Calculated properties

orthorhombic molybdenum osmium boride (Mo2OsB2) (No. 58)
functional: r²SCAN
shear modulus: 169 GPa
Young's modulus: 435 GPa

orthorhombic La-Zn-Al compound La2Zn5Al (No. 38)
functional: PBEsol
shear modulus: 42 GPa
Young's modulus: 104 GPa

tetragonal Cd4Te2SeS (No. 82)
functional: r²SCAN+rVV10
atomic volume: 30.5 Å³ per atom

Ca2Pt2Sn (C2/c), (101) surface
functional: r²SCAN+rVV10
specific surface energy: 1.06 J m⁻²

Ag2HgSe2 (P21/c)
functional: a fit to the RPA's screening (on r²SCAN's bands)
screening wavenumber: 1.27 Å⁻¹

monoclinic Mn-Co-Ga compound Mn9Co4Ga11(20-1) surface (No. 12)
functional: r²SCAN
remark: perhaps lowered by a distortion
specific surface energy: 1.27 J m⁻²

rhombohedral zirconium tin oxide (Zr26SnO54) (No. 166)
functional: r²SCAN
ΔHf: -3.62 eV per atom

Ta3MoCo2 (Fmm2)
functional: r²SCAN
atomic volume: 15.0 Å³ per atom

monoclinic iron indium sulfide (Fe2In2S5) (No. 13)
functional: r²SCAN+rVV10
remark: the magnetic order is undecided
maximum local magnetic moment: 3.41 Bohr magnetons
saturation magnetic polarisation Js: 0.00 T

tetragonal manganese indium nitride (Mn7InN2) (No. 123)
functional: r²SCAN
calculated density: 6.72 g/cm3
ΔE vs. competing phases: 1 meV atom⁻¹
cohesive energy Ec: 3.78 eV per atom
density of states at the Fermi level: 0.53 per eV per atom

monoclinic osmium digermanide (No. 12)
functional: r²SCAN
B0: 181 GPa

Ba4Au7GaF32 (P1)
functional: r²SCAN
atomic volume: 16.1 Å³ per atom

hexagonal gadolinium silver germanide (GdAgGe) (No. 189)
functional: r²SCAN
calculated density: 8.86 g/cm3
ΔE vs. competing phases: -58 meV atom⁻¹
cohesive energy Ec: 4.26 eV per atom
density of states at the Fermi level: 0.08 per eV per atom

zinc-blende InAs (F-43m)
functional: HSE06+D3
ΔHf: -0.29 eV per atom
measured: formation enthalpy -0.304 eV/atom (298 K)

hexagonal zirconium copper germanide (Zr3Cu4Ge2) (No. 189), (11-21) slab
functional: r²SCAN
remark: on the Cu side of (11−21), N next to Zr, H to Cu and Zr
NH3 dissociation barrier relative to the adsorbed molecule at the r2SCAN level: 0.76 eV
r2SCAN saddle-point energy for NH3 dissociation: -0.615 eV
r2SCAN dissociative adsorption energy of NH3 (adjacent fragments): -2.84 eV

orthorhombic calcium cadmium antimonide (Ca2CdSb2) (No. 62), neutral V_{Ca}
functional: r²SCAN
net magnetic moment of the vacancy supercell relative to the pristine supercell: 0.00 Bohr magnetons

rhombohedral iron iodine boracite (No. 161)
functional: r²SCAN
calculated density: 4.19 g/cm3
ΔE vs. competing phases: -14 meV atom⁻¹
cohesive energy Ec: 6.19 eV per atom

4BS (tetrabasic lead sulfate)
functional: HSE06
atomic volume: 18.9 Å³ per atom
measured: volume 17.52 Å³/atom (diffraction)

monoclinic zirconium tin oxide (Zr2SnO6) (No. 12)
functional: r²SCAN+U
calculated density: 6.35 g/cm3
ΔE vs. competing phases: 81 meV atom⁻¹

SrLaNi8B2 (P6/mmm), interstitial F
functional: r²SCAN
Eb of one added F atom: 1.67 eV
relaxation volume of one F interstitial: 10.4 Å^3
change in total magnetic moment of the cell on adding one F atom: 0.00 Bohr magnetons

cubic palladium silver sulfide (Pd6Ag2S) (No. 225)
functional: HSE06
ΔHf: -0.24 eV per atom

HfIrGe (Pnma), (210) surface
functional: r²SCAN
workfunction: 4.45 eV

Ca7Zr8Sb(BO3)16 (P-1), (010) surface
functional: r²SCAN
specific surface energy: 0.90 J m⁻²

MgAl2S4 (R-3m)
functional: HSE06+D3
theoretical Eg: 2.94 eV
measured: MgAl2S4 (Pnma): optical gap 4.33 eV (at 13 K, by optical absorption, on a single crystal)

tetragonal niobium tungsten silicide (Nb4WSi3) (No. 140), (310) slab
functional: r²SCAN
workfunction: 4.13 eV

orthorhombic calcium metaniobate(010) surface (No. 60)
functional: r²SCAN
ionization energy: 7.63 eV

monoclinic strontium gadolinium molybdenum oxide (Sr2GdMoO6) (No. 14)
functional: r²SCAN+U
B0: 142 GPa

Fe8Co (I4/mmm), (321) surface
functional: r²SCAN
workfunction: 4.05 eV

monoclinic LiPr2(CN2)2F3 (No. 15)
functional: r²SCAN
remark: 4f moments left out
magnetic moment: 0.00 Bohr magnetons per atom

orthorhombic calcium gold silicide (Ca2AuSi3) (No. 69), (010) slab
functional: r²SCAN
workfunction: 2.06 eV

tetragonal Mn-Fe-Co compound Mn14FeCo (No. 123)
functional: r²SCAN
atomic volume: 13.8 Å³ per atom

cherepanovite (rhodium monoarsenide)
functional: PBEsol
calculated density: 9.65 g/cm3
ΔE vs. competing phases: -8 meV atom⁻¹
density of states at the Fermi level: 0.47 per eV per atom
measured: density 9.72 g/cm³ (cherepanovite)